r2SCAN predicts that shandite-type Pd3Pb2Se2 has an energy of formation of -0.46 eV/atom.
r2SCAN gives Ruddlesden–Popper Sr3V2O7 an energy of formation of -3.04 eV/atom.
r2SCAN+rVV10 gives MgCr2Te4 [Fd-3m] an energy of formation of -0.60 eV/atom.
r2SCAN+U predicts that Cs3Ni2AsO2(AsO4)2 [P1, triclinic] has an energy of formation of -1.66 eV/atom.
r2SCAN+rVV10 gives BiHgOBr [P4/nmm, tetragonal] an energy of formation of -0.93 eV/atom.
PBE predicts that LaOsBN [P4/nmm, tetragonal] has an energy of formation of -0.84 eV/atom.
r2SCAN+rVV10 predicts that NaNi2AlO6 (sodium nickel aluminum oxide) [Cmcm, orthorhombic] has an energy of formation of -1.73 eV/atom.
r2SCAN+U gives Cr2TaO6 [P21] an energy of formation of -2.60 eV/atom.
HSEsol predicts that CuAlPN3 [C2221, orthorhombic] has an energy of formation of -0.80 eV/atom.
vdW-DF3-opt2 predicts that moschelite (HgI) [I4/mmm] has an energy of formation of -0.23 eV/atom. When HgI (I4/mmm) is measured, the formation enthalpy is -123.2 kJ/mol for Hg2I2, or -0.3192 eV/atom (tetragonal, 298 K).
r2SCAN+rVV10 predicts that Rb4HgAs2 (rubidium mercury arsenide) [R-3m, rhombohedral] has an energy of formation of -0.54 eV/atom.
r2SCAN+rVV10 predicts that Tl2CdSnS4 [I-42m] has an energy of formation of -0.58 eV/atom.
optB86b-vdW gives NaSiO2(OH) [P1, triclinic] an energy of formation of -2.22 eV/atom.
r2SCAN predicts that intermetallic Lu2Au2In [P42/mnm, tetragonal] has an energy of formation of -0.87 eV/atom.
r2SCAN predicts that Na2CoIrO4 [Imma] has an energy of formation of -1.36 eV/atom.
PBEsol predicts that L12 Fe3Pt [Pm-3m, cubic] has an energy of formation of -0.01 eV/atom.
r2SCAN+U gives Mn2F5 (manganese fluoride) [C2, monoclinic] an energy of formation of -2.83 eV/atom.
r2SCAN predicts that Sr2OsH6 (strontium osmium hydride) [Fm-3m, cubic] has an energy of formation of -0.69 eV/atom.
r2SCAN+rVV10 predicts that cupric chloride [Pnnm, orthorhombic] has an energy of formation of -0.80 eV/atom. Measurements on CuCl2 (C2/m) find a formation enthalpy of -220.1 kJ/mol, or -0.7604 eV/atom (298 K).
r2SCAN+U gives TlFeF4 [P4/mbm] an energy of formation of -2.44 eV/atom.
r2SCAN gives intermetallic Hf2Ni2Bi [P4/mbm, tetragonal] an energy of formation of -0.37 eV/atom.
r2SCAN gives Li47N11Te7 [P1, triclinic] an energy of formation of -0.68 eV/atom.
PBE gives intermetallic Sc4Pt7Ga6 [Im-3m, cubic] an energy of formation of -1.00 eV/atom.
HSE06 gives Mg3Al3N5 (magnesium aluminum nitride) [R3m, rhombohedral] an energy of formation of -1.11 eV/atom.
r2SCAN gives sodium tantalum oxide [Cmcm, orthorhombic] an energy of formation of -2.90 eV/atom. Experiment gives NaTaO3 (orthorhombic perovskite, Pnma) a formation enthalpy of -1378 kJ/mol (powder, 298 K, oxide melt solution calorimetry with thermochemical cycle).
r2SCAN predicts that pseudo-hollandite TlCr5S8 has an energy of formation of -1.01 eV/atom.
r2SCAN predicts that LaYNiO4 (lanthanum yttrium nickel oxide) [Cmc21, orthorhombic] has an energy of formation of -2.96 eV/atom.
r2SCAN+rVV10 predicts that caesium metaphosphate [Pnma, orthorhombic] has an energy of formation of -2.48 eV/atom. Experimentally, CsPO3 (P21/c) has a formation enthalpy of -1241 kJ/mol (298.15 K, National Bureau of Standards evaluation).
r2SCAN gives intermetallic MgV2Mo [Fm-3m, cubic] an energy of formation of 0.17 eV/atom.
PBE gives rubidium hexafluoroantimonate [P63mc, hexagonal] an energy of formation of -2.52 eV/atom.
HSE06 gives Cu3ScS3 (copper scandium sulfide) [P21/m, monoclinic] an energy of formation of -0.94 eV/atom.
rev-vdW-DF2 predicts that Ba3Pd2O4Br2 [I4/mmm, tetragonal] has an energy of formation of -1.90 eV/atom.